Computed values

HfSiO4 [P21/c] was studied in revPBE, where its computed bandgap energy equals 3.24 eV. As measured, HfSiO4 (amorphous) has a band gap of 6.0 eV.

Within r²SCAN, hexagonal PbTaSe2 [P-6m2] (-2% [11-20] uniaxial strain) is found to have a density of states within about 0.2 eV of the Fermi energy of 0.393 states/eV per atom, an average vF of 5.494 10⁵ m/s and a uniaxial stress (tension positive) of -2.415 GPa.

pretulite (ScPO4) was studied in MACE-MPA-0 (machine-learned potential), where its volume per atom equals 10.9 A^3/atom. Experimentally, it has a volume of 10.50 Å³/atom (diffraction).

InGaZnO4 [R3m] (-2.4% uniaxial strain along [0001]) was studied in GGA-PBEsol, where its computed lowest direct band-gap energy E_dir equals 1.227 eV. Experimentally, unstrained InGaZnO4 (R-3m) has a band gap of 3.5 eV (single crystal).

Hf3Ti2NbN6 [Amm2] (+3.38% shear strain between [001] and [010]) was studied in GGA-PBE, where its mean nearest-neighbour (NN) spacing equals 2.180 angstrom, its shortest bond length from N to its first coordination sphere equals 2.157 angstrom and its distance from nitrogen to the furthest atom in its first coordination sphere equals 2.276 angstrom.

cubic PtLu2Li [Fm-3m] (in the unit cell of LiSc2Pt) was studied in r²SCAN, where its density of states within about 0.2 eV of the Fermi energy equals 0.562 states/eV per atom and its average vF equals 3.323 10⁵ m/s.

Within PET-OMat-S (machine-learned potential), cubic Rh [Fd-3m] is found to have a volume per atom of 15.0 A^3/atom. In experiments on Rh (Fm-3m), the volume is 13.75 Å³/atom (diffraction).

Within SevenNet-0 (machine-learned potential), tetragonal AlPtMo6 [P-4m2] (-3% [100] uniaxial strain) is found to have a volume per atom of 15.4 A^3/atom.